DFT results

* Mn2BaP2 [I4/mmm, no. 139]: BEEF-vdW average volume per atom 20.8 Å³/atom [expt.: volume = 21.29 Å³/atom (diffraction)]